Simulation summary

PdCrO2 in C2/m, +1.5% strain applied along the [010] axis by LDA (remark: doubtful: the average over energy may be far from the value at the Fermi level itself, and can even change the other way) -> N(E) within ~0.4 eV of E_F 0.387 states/eV per atom
rock-salt KCl in Fm-3m by GGA-PBEsol (remark: without LO-TO splitting) -> ω_max(Γ) 139 cm⁻¹; vs measured: highest zone-centre phonon = 145.4 cm⁻¹
YSc2In2N5 in I4/mmm by r²SCAN -> configurational energy (I4mm ordering taken as zero) -7.716 meV per atom
Li2TaNbO6 in R3, sheared by +1.12% between the [11-20] and [0001] axes by GGA-PBEsol -> calculated lowest direct bandgap 3.494 eV
Na2HgF4 in I4/mmm, pressure: 2 GPa by GGA-PBEsol -> m_h* (harmonic average over directions) 0.810 m_e
L12 NbRu3 by GGA-PBEsol -> K_0 298 GPa
YbSi in Cmcm, +3% (100) biaxial strain, out-of-plane dimension fixed by PET-OMat-S (machine-learned potential) -> strain energy E_s 24.52 meV per atom, mean in-plane stress σ_∥ (positive = tensile) 5.916 GPa
HfCrC in P3m1 by PET-OMat-S (machine-learned potential) -> K_0 154 GPa
WMoGeSi3 in Cm by revPBE (remark: doubtful: it includes the strain energy of another functional's geometry) -> E_f -0.27 eV per atom
Nb8C5N in Cmmm, biaxial ε_∥ = -1.5%, (010) plane by PET-OMat-S (machine-learned potential) -> strain energy E_s 10.31 meV per atom, mean in-plane stress σ_∥ (positive = tensile) -9.084 GPa
ordered Hf0.25Zr0.75O2 in Pmm2, +3% (010) biaxial strain, out-of-plane dimension fixed by GGA-PBE -> min. optical phonon freq. at Γ (imag. as negative) -74.69 cm⁻¹
chalcopyrite CuGaTe2 in I-42d, -0.75% strain applied along the [001] axis by GGA-PBE -> calculated band gap E_g 0.20 eV; vs measured: unstrained CuGaTe2 (chalcopyrite, I-42d): band gap = 1.2 eV (300 K)
ordered HgS0.5Se0.5 in R3m, constrained to the Cd2SSe lattice by GGA-PBEsol -> min. optical phonon freq. at Γ (imag. as negative) 19.14 cm⁻¹
TaW in P4/nmm by LAK -> N(E) within ~0.2 eV of E_F 0.677 states/eV per atom, mean magnitude of the group velocity on the Fermi surface 6.090 10⁵ m/s
ZnSnO2 in P4mm by LDA -> m_h* (harmonic average over directions) 1.253 m_e
K2OsH5Br in I4mm by GGA-PBEsol (remark: not the ground state) -> net magnetic moment μ 0.22 Bohr magnetons per atom